Calculated properties

formula; symmetry; system; functional; calculated Eg^dir [eV]; expt.
monoclinic InGaO3(100); C2/m, #12; 6.4 Å thick layer; LDA; 1.904; bulk InGaO3 (β-Ga2O3 type, C2/m): band gap 3.3 eV (approximate)
YNbO4; P2/c; (001) surface, 8.0 Å film; LDA; 3.364; bulk YNbO4 (monoclinic fergusonite, C2/c): band gap 4.55 eV (powder, UV-vis diffuse reflectance)
magnesium bismuth oxide (MgBi2O6); P42/mnm, #136; (100)-oriented surface, 4.9 Å thick layer; PBEsol; 0.837; bulk MgBi2O6 (P42/mnm): band gap 1.8 eV (powder, optical band gap)
ferroelectric lithium metaniobate(11-20); -; 10.4 Å thick layer; HSE06@PBE; 5.048; bulk LiNbO3 (R3c): smallest direct gap 4.12 eV (optical absorption)
scandium indium nitride (Sc3InN4); I4/mmm, #139; (100)-oriented surface, 6.8 Å thick layer; HSE03; 2.068; -
ditantalum pentoxide (Ta2O5); Cmmm, #65; -; HSE06; 4.201; Ta2O5 (Amm2): band gap 4.0 eV (powder, diffuse reflectance)
BiSb3SeTe5; Cm, #8; 2D slab, 1L nanosheet; r2SCAN+rVV10; 1.097; -
zinc-blende GaP; F-43m; (110) surface, 5.8 Å film; revPBE; 0.844; bulk GaP (F-43m): smallest direct gap 2.74 eV (gap at the Γ point)